When the (10-10) HfTa2C3 surface (space group P-3m1, no. 164) (slab thickness = 11.0 Å) is calculated with PBEsol, the electronic DOS in a window of about ±0.2 eV centered on the Fermi energy is 0.289 states/eV per atom.
When Bi at the S position (Bi_S) (next to 3 Nb) in NbWS4 (space group P-6m2, no. 187) (1 of 16 replaced) is calculated with PBE+D3(BJ), the electronic DOS in a window of about ±0.4 eV centered on the Fermi energy is 0.294 states/eV per atom.
When a neutral vacancy on the Ta sublattice (V_Ta) in a sheet of TaS2 (36-atom simulation cell, Ta-rich chemical potentials) is calculated with PBEsol, the ΔEf is 6.21 eV.
When the (010) La2HgPbSi2 surface (space group Imm2, no. 44) (slab thickness = 4.6 Å) is calculated with PBEsol, the surface energy γ is 0.70 J/m^2.
When ScTaO4 (space group Pc, no. 7) is calculated with PBEsol, the effective mass of electrons is 1.22 m0.
We ran PET-OMat-S (machine-learned potential) on B2AlP2As (space group P3m1, no. 156) and found that its mean atomic volume is 15.4 A^3/atom.
When a neutral vacancy on the Si sublattice (V_Si) (site 2 of 2) in 6R-CaSi2 (space group R-3m, no. 166) (24-atom supercell) is calculated with r2SCAN, the mean outward displacement of first-shell atoms from the defect site is 0.067 Å and the maximum atomic displacement in the host lattice is 0.143 Å.
We ran LDA on a neutral B interstitial (B_i) in orthorhombic RuB2 (24-atom supercell) and found that its electronic DOS in a window of about ±0.4 eV centered on the Fermi energy is 0.282 states/eV per atom.
We ran r2SCANh on Sc2CSe (space group R3m, no. 160) and found that its calculated widest band gap in the vicinity of the Fermi level is 1.527 eV and its calculated energy gap between occupied and unoccupied states is 1.527 eV.
We ran WC on the (11-20) rhombohedral Al4C3 surface (space group R-3m, no. 166) (slab thickness = 6.7 Å) and found that its ionization energy is 4.72 eV.
We ran PBE on huntite-type YFe3B4O12 (space group R32, no. 155) (remark: not the ground state) and found that its calculated widest band gap in the vicinity of the Fermi level is 0.510 eV and its calculated energy gap between occupied and unoccupied states is 0.510 eV.
We ran r2SCAN on the (110) chalcopyrite CuInSe2 surface (slab thickness = 4.1 Å) and found that its ionization energy is 5.50 eV. Experiment gives CuInSe2 (I-42d) an ionisation energy of 5.65 eV (single crystal, (011) face, photoelectron spectroscopy).